Simulation summary

Crystal & Space group & System & Method & Remark & Result & measured \\
\hline
CaLa$_2$Zn & Immm & - & r2SCAN & - & formation energy from the elements -0.1 eV atom⁻¹ & - \\
Mg4RhAu2Ag & R-3m & - & HSE06 & doubtful: it includes the strain energy of another functional's geometry & formation energy from the elements -0.5 eV atom⁻¹ & - \\
NbFe2Te3 & P21/m & sheet, 1 layer & rVV10 & - & density of electronic states g(E) within roughly 0.2 eV on either side of the Fermi level 0.432 states/eV per atom; near-E$_F$ spin polarization -12.63 %; largest atomic spin magnetic moment 2.425 Bohr magnetons & - \\
antiferrodistortive SrTiO$_3$ & - & - & DD-r2SCANH & - & computed width of the largest electronic gap close to E$_F$ 3.873 eV; computed E$_{LUMO}$ − E$_{HOMO}$ 3.873 eV & band gap = 3.26 eV (perovskite, single crystal, 3 K, optical absorption) \\
FePd$_9$Ag$_2$ & P4/mmm & neutral point defect Pd$_{\mathrm{Ag}}$, 24-atom cell, from the pure elements & MACE-MPA-0 (machine-learned potential) & - & formation energy E$_f$ 0.0 eV & - \\
Nb$_4$GaC$_2$P & P$\bar{6}$m2 & - & PBEsol & - & density of electronic states g(E) within roughly 0.4 eV on either side of the Fermi level 0.374 states/eV per atom & - \\
Mg3Zr2Ga3 & Pmmm & neutral Zr vacancy, 32-atom cell, from the pure elements & r2SCAN & - & formation energy E$_f$ 2.2 eV & - \\
Ti$_2$RuNiGe$_2$ (100) & Pmn2$_1$ & 5.7 Å film & PBEsol & doubtful: the cells may differ in a second way, such as a distortion that only some of them made, so their differences needn't come from the stated change & workfunction 4.5 eV & - \\
BaIr$_2$As$_2$ (100) & I4/mmm & 6.1 Å film & MS-PBEl & - & density of electronic states g(E) within roughly 0.2 eV on either side of the Fermi level 0.501 states/eV per atom & - \\
Fe$_3$Pt$_2$Pd & P4/mmm & - & PET-OMat-S (machine-learned potential) & - & mean atomic volume 13 Å³ per atom & - \\
SnGe6 & R-3m & neutral H interstitial, 42-atom cell, Ge-rich & LDA & doubtful: it includes the strain energy of another functional's geometry & formation energy E$_f$ 0.8 eV & - \\
SnGe$_2$SeTe$_2$ (010) & Cm & 8.4 Å film & PBEsol & doubtful: the k-mesh, or the interpolation on it, may be too coarse & surface formation energy 0.3 J/m^2 & - \\